First-principles data

At the hybrid DFT (HSE06) level, Ca2TiO4 (Fddd) shows a calculated smallest direct band-gap energy Eg,dir of 5.36 eV. According to DFT (r2SCAN), HgBi₂Na₄O₈ (P2) has a calculated density of 6.54 g/cm^3, an energy relative to competing phases of 25 meV atom⁻¹ and a cohesive energy per atom of 3.41 eV per atom. At the GW (G0W0 from HSE06) level, RbK3O2 (P-4m2) (start: HSE06) shows a calculated E_gap of 3.9 eV. At the DFT (PBEsol) level, Zn₂CuCsSe₃ (Ama2) shows a calculated smallest direct band-gap energy Eg,dir of 0.22 eV. At the DFT (PBE) level, Al₇Ni₉ (Pm3̄m) (no spin) shows a calculated E_gap of 0.0 eV. According to DFT (r2SCAN), CoMoB₃ (Cmcm) has a magnetic moment per atom of 0.0 μB per atom. At the r²SCAN+rVV10 level, Al₂K₂As₂O₇ (P3̄m1) shows a formation enthalpy of -2.4 eV per atom. At the r²SCAN+U level, CoKO₂ (P4₁2₁2) shows a calculated smallest direct band-gap energy Eg,dir of 1.74 eV. At the hybrid DFT (HSE06) level, TlBiTe2 (P-3m1) shows a calculated smallest direct band-gap energy Eg,dir of 0.54 eV. According to r²SCAN+rVV10, Sn₂Ge₅Te₂I₁₀ (P3̄m1) has a mean atomic volume of 35 Å³ per atom. At the DFT (PBEsol) level, double perovskite AlLiNa₂H₆ shows a mean atomic volume of 10 Å³ per atom. At the PBEsol, harmonic level, KH₄F₅ (P422) shows a PBEsol frequency of the lowest zone-center optical mode (imaginary given as negative) of 44 1/cm, a highest zone-centre vibrational frequency in PBEsol neglecting LO–TO splitting of 3351 1/cm, a lowest phonon frequency at cell-doubling q-points (PBEsol, negative if imaginary) of 29 1/cm, a largest imaginary phonon frequency from PBEsol (shown as negative, 0 if none) of 0 1/cm, a maximum phonon frequency (PBEsol) of 3354 1/cm and an average phonon frequency (PBEsol) of 738 1/cm. According to DFT (PBE), TaRu₂Si (Fm3̄m) has a calculated density of 11.84 g/cm^3, an energy relative to competing phases of 46 meV atom⁻¹, a cohesive energy per atom of 7.00 eV per atom and a total density of states (TDOS) at EF of 1.19 per eV per atom. At the DFT (r2SCAN) level, Cs₃SbO₄ (I4̄3m) shows a calculated density of 4.70 g/cm^3, an energy relative to competing phases of 104 meV atom⁻¹ and a cohesive energy per atom of 3.60 eV per atom. According to hybrid DFT (HSE06), BiCsF₄ (P6₃/mmc) has a calculated E_gap of 6.2 eV. According to DFT (r2SCAN), Na4LiF5 (C2/m) has a mean atomic volume of 11 Å³ per atom. At the r²SCAN+U fit to orders, mean field level, VO (Pbcm) (transition: Néel) shows a MFA antiferromagnetic transition temperature T_N by energy-mapping analysis of 1832 K. According to r²SCAN+rVV10, Al₂Mg₂Te₂S₃ (Imm2) has a calculated E_gap of 2.3 eV. According to DFT (r2SCAN), SnRhY (Pnma) has a calculated density of 8.12 g/cm^3, an energy relative to competing phases of -47 meV atom⁻¹, a cohesive energy per atom of 5.22 eV per atom and a total density of states (TDOS) at EF of 0.51 per eV per atom. At the DFT (PBE) level, marcasite FeS₂ (Pnnm) (no spin) shows a mean atomic volume of 14 Å³ per atom. When FeS2 (Pnnm) is measured, the volume is 13.61 Å³/atom (diffraction). At the DFT (r2SCAN) level, chalcopyrite-type CuPN₂ shows a formation enthalpy of -0.2 eV per atom. At the DFT (r2SCAN) level, MoSiO₄ (C2/m) shows a B0 of 204 GPa. According to r²SCANh, sulvanite Cu3NbSe4 (P-43m) has a calculated E_gap of 2.2 eV. Experimentally, it has a band gap of 2.14 eV (powder, optical absorption). At the r²SCAN+U level, Cs3Mo2F9 (R3m) shows a mean atomic volume of 20 Å³ per atom.